Simulation summary

| formula | space group | case | theory | result | measured |
|---|---|---|---|---|---|
| monoclinic Ag₂GeHgSSe₃ | Cm | -0.5% biaxial strain in the (001) plane | r²SCAN | cell parameter a 8.200 angstrom; unit cell dimension b 8.259 angstrom; unit cell dimension c 7.259 angstrom; ρ_calc 6.171 g/cm^3; mean NN distance 2.409 angstrom; shortest Ag nearest-neighbour distance 2.493 angstrom | - |
| rhombohedral zinc molybdenum oxide Zn₃MoO₆ | R3 | +2% biaxial strain in the (0001) plane | r²SCAN | cell parameter a 5.287 angstrom; ρ_calc 5.612 g/cm^3; mean NN distance 1.876 angstrom; shortest Mo nearest-neighbour distance 1.783 angstrom; distance from molybdenum to the furthest atom in its first coordination sphere 1.783 angstrom | - |
| In3Al2P2Sb3 | R3m | +1.5% uniaxial strain along [1-100] | r²SCAN | cell parameter a 4.363 angstrom; unit cell dimension c 53.48 angstrom; ρ_calc 4.714 g/cm^3; mean NN distance 2.609 angstrom; shortest In nearest-neighbour distance 2.561 angstrom; distance from indium to the furthest atom in its first coordination sphere 2.804 angstrom | - |
| SrCO3 | R3m | +2% uniaxial strain along [1-100] | r²SCAN | cell parameter a 5.204 angstrom; unit cell dimension c 8.341 angstrom; ρ_calc 3.806 g/cm^3; mean NN distance 1.538 angstrom; shortest Sr nearest-neighbour distance 2.548 angstrom; distance from strontium to the furthest atom in its first coordination sphere 2.758 angstrom | unstrained SrCO3 (strontianite, Pnma): density = 3.7 g/cm³ |
| monoclinic Ti-V compound TiV₅ | C2/m | - | r²SCAN | cell parameter a 9.132 angstrom; unit cell dimension b 4.193 angstrom; unit cell dimension c 5.336 angstrom; ρ_calc 6.040 g/cm^3; mean NN distance 2.553 angstrom; angle between the a and c axes of the conventional cell 125.5 ° | - |
| Ta3Ir5 | Amm2 | at 12 GPa | r²SCAN | cell parameter a 4.484 angstrom; unit cell dimension b 5.543 angstrom; unit cell dimension c 9.549 angstrom; ρ_calc 21.05 g/cm^3; mean NN distance 2.694 angstrom; shortest Ir nearest-neighbour distance 2.685 angstrom | - |
| tetragonal Nb-Ni compound NbNi₂ | I4/mmm | - | r²SCAN | cell parameter a 3.159 angstrom; unit cell dimension c 7.812 angstrom; ρ_calc 8.958 g/cm^3; mean NN distance 2.584 angstrom | - |
| orthorhombic Ba-Bi compound Ba₂Bi₃ | Immm | -2% biaxial strain in the (001) plane | r²SCAN | cell parameter a 4.713 angstrom; unit cell dimension b 7.822 angstrom; unit cell dimension c 10.35 angstrom; ρ_calc 7.849 g/cm^3; mean NN distance 3.405 angstrom; shortest Ba nearest-neighbour distance 3.673 angstrom | Ba2Bi3 (Immm): a = 4.819, b = 7.989, c = 9.982 Å (293 K, diffraction, on the paper's own axes) |
| orthorhombic barium strontium platinum germanide BaSrPt₂Ge₆ | Amm2 | - | GGA-PBEsol | cell parameter a 6.377 angstrom; unit cell dimension b 6.416 angstrom; unit cell dimension c 10.11 angstrom; ρ_calc 8.438 g/cm^3; mean NN distance 2.663 angstrom | - |
| tetragonal silver gallium disulfide | - | - | HSE | cell parameter a 5.770 angstrom; unit cell dimension c 10.46 angstrom; ρ_calc 4.609 g/cm^3; mean NN distance 2.361 angstrom; avg. distance from S to its 4 NNs 2.431 angstrom | a = 5.757 Å, density = 4.72 g/cm³ (chalcopyrite, X-ray) |
| tetragonal sodium cadmium gallium sulfide NaCd₂GaS₄ | I4̄2m | - | r²SCAN | cell parameter a 6.085 angstrom; unit cell dimension c 10.46 angstrom; ρ_calc 3.822 g/cm^3; mean NN distance 2.401 angstrom; avg. distance from S to its 4 NNs 2.526 angstrom | - |
| C40 CrSi2 | P6222 | -1.2% uniaxial strain along [0001] | r²SCAN | cell parameter a 4.378 angstrom; unit cell dimension c 6.240 angstrom; ρ_calc 5.202 g/cm^3; mean NN distance 2.433 angstrom; shortest Cr nearest-neighbour distance 2.435 angstrom; distance from chromium to the furthest atom in its first coordination sphere 2.531 angstrom | unstrained CrSi2 (C40, P6222): density = 4910 kg/m³; unstrained CrSi2 (P6222): a = 4.428, c = 6.368 Å (polycrystal, 94% dense, powder XRD) |